| Formula | Symmetry | Case | Method | Remark | Result | expt. |
|---|---|---|---|---|---|---|
| nickel trialuminide (NiAl3) | Pnma | lead-for-aluminum substitution (3-fold site), substituted fraction x = 1/24 | HSE06 | - | ΔE_sub 2.03 eV | - |
| GaAl4PAs4 | Cm | (010) surface, 6.0 Å film | PBEsol | - | electron affinity 5.13 eV | - |
| Au-Pd-Sn compound Au2PdSn | I-4m2 | - | MACE-MPA-0 (machine-learned potential) | - | mean atomic volume 18.4 Å³/atom | - |
| Ti-Ru compound Ti4Ru | R-3m | (10-10) slab, 5.1 Å slab | r²SCAN | - | surface energy per unit area 2.47 J/m² | - |
| Ge7Si3 | I-4m2 | Ga substituting for Ge (site 3 of 4), 1 in 21 | r²SCAN | - | cell length a 3.946 Å; cell parameter along the c axis 28.15 Å; doped-site bond distance d_avg, averaged over the 4 nearest neighbours 2.431 Å; lattice volume change on a per-atom basis 0.071 % | - |
| iridium nickel silicide (IrNi3Si2) | Pmc2_1 | copper-for-nickel substitution (next to 8 Ni and 5 Si), substituted fraction x = 1/12 | r²SCAN | - | ΔE_sub 0.61 eV | - |
| M-type yttrium tantalate | - | scandium-for-tantalum substitution, substituted fraction x = 1/4 | mBJ | - | net spin magnetic moment per cell 2 μ_B; largest single-site spin moment (m_max) 0.756 μ_B | - |
| Mo1 Pt1 Se8 V1 W1 | P2 | - | LDA | - | density of states within about 0.4 eV of the Fermi energy 0.480 states/eV per atom | - |
| Cu3 La4 O4 S4 | Fmm2 | neutral vacant copper site (site 1 of 2), 30-site supercell | HISS | - | density of states within about 0.4 eV of the Fermi energy 0.314 states/eV per atom | - |
| Pd15AuNi8Zn8 | F-43m | - | PBEsol | - | cell length a 11.91 Å | - |
| Sb1 Te1 U1 | P4/nmm | - | LDA | - | density of states within about 0.4 eV of the Fermi energy 2.325 states/eV per atom; electron spin polarization in an energy window around EF 84.00 %; largest single-site spin moment (m_max) 2.319 μ_B | ordered moment 1.93 μB (tetragonal P4/nmm, single crystal, for U, magnetization) |
| willemite-II Si3N4 | I-43d | neutral N vacancy, 28-atom cell | WC | - | calculated largest eigenvalue gap in the neighborhood of the Fermi level 1.911 eV; calculated electronic gap between occupied and empty levels 0.000 eV | undoped Si3N4 (amorphous): band gap 5.0 eV (approximate value) |
| Hf2NiSi2 | P4/mbm | - | HISS | - | calculated E_gap 0.00 eV | - |
| TaNbVW | - | (110) film, about 11 Å thick, with Mo for the outermost Nb | PBEsol | - | average distance from each atom to its closest neighbor 2.644 Å; thickness excluding van der Waals radii 8.907 Å; nearest-neighbour separation between a substitutional atom and the host film 2.540 Å | - |
| SbSe2 | C2/m | sheet, 2 layers | LDA | - | ionization energy 5.25 eV | - |
| tantalum tungsten arsenide (TaW5As6) | Amm2 | - | vdW-DF-C09 | doubtful: it includes the strain energy of another functional's geometry | enthalpy of mixing ΔH_mix from the Cmcm end members WAs and TaAs 10.97 meV atom⁻¹ | - |